First-principles data

DFT (LDA) predicts that the (10-11) face of BaZn2Sb2 (space group P-3m1) (10.5 Å slab) has a computed band-gap energy of 0.16 eV.

rev-vdW-DF2 predicts that the (10-10) face of hafnium(III) nitride (space group P63/mmc) (8.1 Å slab) has a computed band-gap energy of 0.00 eV. As measured, bulk HfN (Fm-3m) has a band gap of 0 eV (a metal, no gap).

DFT (LDA) gives a (001) film of MgZnO2 (about 12 Å thick ({110} on the underlying cubic axes), with Sn for the outermost Zn) a computed band-gap energy of 0.00 eV.

HISS gives Mn3FeSn2F12 (space group C2) a computed band-gap energy of 4.58 eV.

hybrid DFT (HSE06) predicts that the (100) face of PdAuAg4 (space group C2/m) (12.8 Å slab) has a computed band-gap energy of 0.00 eV.

HSE12s predicts that the (10-10) face of Cd6SSe5 (space group P31m) (6.4 Å slab) has a computed band-gap energy of 2.69 eV.

TPSS predicts that CaIn2Te4 (space group I422) has a computed band-gap energy of 0.89 eV.

optB88-vdW predicts that Nb2MoWSe8 (space group Pmm2) has a computed band-gap energy of 0.00 eV.

mBEEF predicts that Hf3Zr3CoAl2 (space group P-62m) has a computed band-gap energy of 0.00 eV.

hybrid DFT (HSE06) predicts that Sc3BiN (space group R-3m) has a computed band-gap energy of 0.00 eV.

HSE03 predicts that the (10-10) face of dinickel silicide (space group P-62m) (16.6 Å slab) has a computed band-gap energy of 0.00 eV. When bulk Ni2Si (Pnma) is measured, the band gap is 0 eV (metallic, no gap).

hybrid DFT (HSE06) predicts that SrSiAs2 (space group I-42d) has a computed band-gap energy of 1.45 eV.

hybrid DFT (HSE06) predicts that LaMnFeSi2 (space group I-4m2) has a computed band-gap energy of 0.00 eV.

HISS predicts that a (100)-cut slab of YPd2Ga (t ≈ 7 Å, outermost Ga atoms replaced with Al) has a computed band-gap energy of 0.00 eV.

hybrid DFT (HSE06) predicts that the (11-20) face of CdZn2S2Se (space group R3m) (7.9 Å slab) has a computed band-gap energy of 2.95 eV.

hybrid DFT (HSE06) predicts that Rb6Li2Ag4Bi3Sb (space group Cm) has a computed band-gap energy of 1.09 eV.